Task: estimate the WC result for HfPo (P63/mmc).
Answer: average volume per atom 25 Å³/atom
Measurements on it find a volume of 23.95 Å³/atom (diffraction).

Q: What does LC-ωPBE give for SiBi$_4$Te$_7$ (P$\bar{3}$m1)?
A: The computed lowest direct band-gap energy E$_{dir}$ is 4.778 eV.

Task: estimate the PBEsol result for Ca$_3$Zn$_3$Cd (Imm2).
Answer: average volume per atom 24 Å³/atom

Task: estimate the r2SCAN result for ordered MgHfSb$_{0.5}$As$_{0.5}$ (Cmcm).
Answer: computed energy gap 0.0 eV

Task: estimate the vdW-DF-cx result for AgGaS2 (P-4m2).
Answer: average volume per atom 22 Å³/atom
Experiment gives AgGaS2 (I-42d) a volume of 21.30 Å³/atom (diffraction).

Q: What does SevenNet-0 (machine-learned potential) give for In2SnS (Pmm2) (remark: doubtful: it relaxed to a cell whose proportions differ from the given one's by over 8%)?
A: The average volume per atom is 32 Å³/atom.

Task: estimate the DD-PBE0 result for BaGe$_3$O$_4$ (P$\bar{6}$2c) (on the lattice of BaSn3O4).
Answer: computed lowest direct band-gap energy E$_{dir}$ 3.755 eV

Task: estimate the HSE06 result for anatase (titanium dioxide) (-1.5% uniaxial strain along [100]).
Answer: computed lowest direct band-gap energy E$_{dir}$ 4.094 eV, median photon energy of the optical transitions 8.097 eV, energy difference ΔE with respect to the unstrained lattice 2.079 meV/atom and uniaxial stress (tension positive) -3.792 GPa
Experimentally, unstrained TiO2 (anatase, I41/amd) has a smallest direct gap of 3.5 eV.